Computed values

With Tersoff (force field), we obtain for 6H-silicon carbide in P63mc, No. 186 a volume of 10 Å^3/atom. In experiments on it, the volume is 10.36 Å³/atom (6-layer polytype, diffraction).
With rev-vdW-DF2, we obtain for molybdenum trioxide in Cmcm, No. 63 ([001] axis strained by +2.4%, remaining dimensions unchanged) (remark: doubtful: the gap is so narrow that the bands may be crossed or inverted) a computed lowest direct bandgap of 0.898 eV. Experimentally, MoO3 (orthorhombic alpha-MoO3, Pnma) has a smallest direct gap of 3.2 eV (nanostructure, diffuse reflectance spectroscopy).
With HSE, we obtain for a free-standing 2D crystal of Hf2Ti2S4TeSe3 a computed VBM–CBM gap of 0.6 eV.
With DFT-LDA, we obtain for Mn5S8 in C2/m a near-Fermi-level density of states (DOS, window half-width ≈ 0.4 eV) of 0.770 states/eV per atom, a spin polarization P close to the Fermi level of -1.41 % and a maximum spin magnetic moment on a single atom of 1.775 μB.
Calculations on C14 Laves phase TiCr2 with GGA-PBE yield an E_form of -0.1 eV/atom.
With DFT-LDA, we obtain for GdRu2 in Fd-3m (+1.2% biaxial strain in the (001) plane) a magnetic moment of 2.3 μB/atom. When unstrained GdRu2 (phase not stated) is measured, the saturation moment per atom is 2.12 μB.
Calculations on the zinc cadmium telluride ZnCdTe2 in P-4m2, No. 115 ((001) in-plane biaxial strain of +1.2%) with DFT-LDA yield a length of lattice vector a of 4.408 Å, a c-axis length of 6.128 Å, a density of 6.038 g/cm³, an average nearest-neighbour interatomic distance of 2.651 Å, a minimum first-shell distance around Te of 2.617 Å and a longest Te bond length in the first coordination shell of 2.756 Å.
Calculations on silica in C2, No. 5 ((001) in-plane biaxial strain of +1.5%) with GGA-PBE yield an elastic strain energy of 2.650 meV/atom and a mean in-plane stress σ∥ (positive = tensile) of 1.800 GPa.
Calculations on manganese selenide in I-4m2, No. 119 ((110)-plane biaxial strain: +2%, cell clamped out of plane) with GGA-PBE yield a magnetic moment of 0.0 μB/atom.
With HSE06@PBE, we obtain for a sheet of Sn3ZnO4 (+4.5% biaxial strain in its plane) a computed VBM–CBM gap of 3.3 eV.
With LDA (VWN), we obtain for InAu2PbSn2 intermetallic in R3m, No. 160 a near-Fermi-level density of states (DOS, window half-width ≈ 0.2 eV) of 0.370 states/eV per atom.
Calculations on α-quartz GeO2 in P3121 with mBJ yield a computed VBM–CBM gap of 5.7 eV. Experiment gives GeO2 (P3121) a band gap of 6.6 eV (hexagonal, quartz type).